First-principles data

Compound  Symmetry  Theory  Remark  Formation enthalpy [eV/atom]  observed
B2 TiOs  Pm-3m  vdW-DF-cx  -  -0.7  -
rubidium hexafluorozirconate  P3̄m1  rVV10  -  -3.6  -
tetragonal bismuth oxybromide  P4/nmm  SCAN  -  -1.1  formation enthalpy = -297 kJ/mol
sillenite-type bismuth silicon oxide  -  revTPSS  -  -1.4  -
orthorhombic holmium cobaltite  -  vdW-DF3-opt2  -  -2.6  -
neodymium orthoferrite (NdFeO₃)  -  r2SCAN0  -  -3.0  formation enthalpy = -1358 kJ/mol, or -2.814 eV/atom (298.15 K, solid-state electrochemical cells and DSC)
alpha-sodium tetraborate  -  revPBE  -  -2.3  formation enthalpy = -786.4 kcal/mol, or -2.623 eV/atom (β, triclinic)
cubic Laves phase Pt₂Ho  -  MS2  -  -1.1  -
trirutile magnesium tantalate  -  DFT (LDA)  -  -3.2  -
sodalite-type WAl₆Ca₄O₁₆  I4̄3m  PBE+D3  D3 may have made this false  -3.0  -
AlTi₂N MAX phase  -  revTPSS  -  -1.2  -
1T-zirconium diselenide  P3̄m1  revPBE+D3  -  -1.3  -
Ca2Ge  Pnma  r2SCANh  -  -0.7  -
MnPb₂O₄  P4̄2₁c  DFT-PBE  -  -1.4  -
Mn₂Al₃Si₃O₁₄H₃  P2₁/m  r2SCAN0  -  -2.7  -
CaC2-type gadolinium dicarbide  -  BLYP  -  -0.3  formation enthalpy = -0.361 eV/atom (298 K)